Pb2SiSe4 (P21/c): calculated and measured properties

Volume. Calculations give 27.74 Å³/atom with PET-OMAD-S (machine-learned potential), 28.39 Å³/atom with r2SCAN+rVV10, 27.88 Å³/atom with PBEsol, 31.14 Å³/atom with PBE, 29.88 Å³/atom with r²SCAN, 30.89 Å³/atom with MACE-MPA-0 (machine-learned potential) and 25.37 Å³/atom with GFN1-xTB (tight binding). Experiment gives 27.97 Å³/atom (diffraction).